First-principles data

[DFT (LDA)] Ga3Al3TeSe2S3 (space group P31m), -2% biaxial strain in the (0001) plane: computed smallest direct gap = 1.424 eV
[DFT-r2SCAN] MgPtGa3 (space group I4mm): density = 8.059 g/cm³, mean distance to the nearest neighbour = 2.591 Å, lattice constant a = 3.824 Å, lattice constant c = 12.08 Å, mean distance from the Mg site to its 16 nearest neighbours = 3.257 Å
[BLYP] KRuSe2 (space group R3m): volume = 24.9 Å³ per atom
[MACE-MPA-0 (machine-learned potential)] BaLaNb2O6 (space group P4/mmm): energy of formation = -2.90 eV per atom
[DFT-r2SCAN] SnGe2 (space group I4_1/amd): energy of formation = 0.05 eV per atom
[DFT-PBEsol] Ba4Mn4Sn3Ge (space group I4mm) (remark: not the ground state): lowest optical phonon at the zone centre (negative if imaginary) = 55.32 cm⁻¹
[DFT-PBEsol] InP (remark: without LO-TO splitting): top optical phonon = 296 cm⁻¹ [observed: highest zone-centre phonon = 302 cm⁻¹ (zinc blende, confocal micro-Raman)]
[DFT-HSE06] NbPt3 (space group Pm-3m), +0.5% isotropic strain within the (001) plane: density of states within about 0.2 eV of the Fermi level = 1.094 states/eV per atom, mean Fermi velocity = 2.852 10⁵ m/s, energy relative to the unstrained cell = 0.377 meV/atom, mean in-plane stress, positive in tension = 1.101 GPa
[r²SCAN+D3(BJ)-ATM] Zn2Ge2P2SbAs (space group P1): volume = 22.2 Å³ per atom
[TM] Ag2ZnPbTe4 (space group I-42m), at 4 GPa: density of states within about 0.2 eV of the Fermi level = 0.270 states/eV per atom
[r²SCAN+D3(BJ)] CsRbKNaS2 (space group Pmm2): highest zone-centre vibration of the computed cell = 224.8 cm⁻¹
[PET-OMat-S (machine-learned potential)] In3AlN3Sb (space group Pmm2): lowest optical phonon at the zone centre (negative if imaginary) = 72.47 cm⁻¹